Compound, Symmetry, System, expt., Theory, Result
tetragonal YFeCoGe2, "I-4m2, No. 119", -, -, DFT-r2SCAN, ΔEf -0.48 eV per atom
LaAuAl4Ge2, R-3m, -, -, DFT-r2SCAN, magnetic moment per atom 0.00 μ_B/atom
tetragonal Na2Lu6Pd5Ag2, "I4/mmm, No. 139", -, -, r2SCAN+rVV10, V/N 21.3 Å³/atom
tetragonal BaNiS2, "P4/nmm, No. 129", -, volume 21.82 Å³/atom (diffraction), DFT-PBE, V/N 21.8 Å³/atom
Cu2Zn2O3, C2, N on O's site, -, "r2SCAN, against HSE06's band edges", donor depth below Ec 1.70 eV; EA − EV 1.27 eV; distance of the deepest charge transition level from the closer band edge 0.78 eV
TlLuS2, P63/mmc, -, -, r2SCAN+rVV10, ΔEf -1.69 eV per atom
hexagonal YRh3B2, "P6/mmm, No. 191", -, -, DFT-r2SCAN, ΔEf -0.77 eV per atom
CuInSe2–CuGaSe2 alloy (30% CuGaSe2) doped with Li to 10^19 cm⁻³ and grown at 650 °C at anion share 1 and copper share 0.75, -, -, -, r2SCAN, acceptor ionization energy 0.0393 eV